Relaxed structures from a DFT study of Co on Si's site in Si2CN4 (Aea2)

They can include metastable forms and reference structures, such as a clean host or a free molecule. Learned potentials proposed many of the starting structures, and made any amorphous part.

A periodic cell (C12CoN48Si23, net moment 5 μB), relaxed in DD-RSH-CAM:
84
Lattice="10.9346 0 0 5.4673 -6.963 -7.2743 5.4673 6.963 -7.2743" pbc="T T T"
C 16.392 0.011 -14.354
C 10.868 -0.171 -14.167
C 13.683 0.032 -11.972
N 13.496 1.216 -11.975
N 19.355 -1.17 -11.928
N 13.876 -1.138 -11.942
C 19.143 0.003 -11.931
N 18.922 1.172 -11.889
Si 7.699 -4.149 -9.737
Si 13.168 -4.13 -9.687
Si 10.434 -2.805 -9.711
Si 15.892 -2.823 -9.715
Si 11.457 2.845 -9.688
Si 16.938 2.797 -9.698
Si 8.71 4.142 -9.667
Si 14.218 4.164 -9.659
N 10.738 -1.157 -9.481
N 16.211 -1.184 -9.471
C 10.942 0.018 -9.51
C 16.41 -0.013 -9.505
N 11.143 1.193 -9.495
N 16.606 1.161 -9.497
N 17.129 -3.782 -9.068
N 11.661 -3.739 -8.937
N 8.933 -3.208 -8.948
N 14.402 -3.21 -8.921
N 7.497 3.176 -8.92
N 12.96 3.233 -8.935
N 15.705 3.709 -8.927
N 10.223 3.768 -8.924
Co 5.835 -4.277 -7.328
Si 11.493 -4.144 -7.274
Si 8.814 -2.78 -7.304
Si 14.179 -2.769 -7.258
Si 7.677 2.793 -7.261
Si 13.125 2.832 -7.271
Si 15.892 4.036 -7.256
Si 10.396 4.158 -7.264
N 13.652 -1.168 -7.16
N 11.114 -5.775 -7.07
C 8.215 -0.018 -7.053
C 13.565 0.017 -7.126
N 13.461 1.201 -7.06
N 8.349 -1.207 -7.013
N 8.084 1.158 -7.046
N 5.42 5.601 -6.976
N 10.729 5.8 -7.049
N 5.416 -5.957 -6.759
N 12.979 -3.766 -6.506
N 7.563 -3.707 -6.472
N 10.266 -3.198 -6.508
N 6.166 3.066 -6.503
N 11.627 3.221 -6.514
N 14.373 3.739 -6.519
N 8.887 3.768 -6.517
N 15.642 -3.024 -6.449
Si 8.738 4.165 -4.856
Si 14.227 4.152 -4.865
Si 7.679 -4.111 -4.763
Si 13.145 -4.146 -4.839
Si 4.897 -2.764 -4.806
Si 10.421 -2.801 -4.833
Si 6.022 2.8 -4.818
Si 11.48 2.837 -4.846
N 10.744 -1.158 -4.638
C 10.945 0.018 -4.65
N 11.14 1.193 -4.625
C 5.462 0.016 -4.496
N 5.7 1.182 -4.503
N 5.229 -1.149 -4.429
N 11.637 -3.756 -4.083
N 6.163 -3.72 -4.079
N 8.915 -3.167 -4.057
N 7.521 3.232 -4.078
N 13.009 3.194 -4.128
N 4.795 3.773 -4.099
N 10.24 3.79 -4.115
N 3.415 -3.208 -4.046
N 2.879 -1.188 -2.152
C 2.74 -0.005 -2.203
C 8.241 0.016 -2.197
N 2.601 1.18 -2.206
N 8.023 1.187 -2.209
N 8.46 -1.155 -2.148
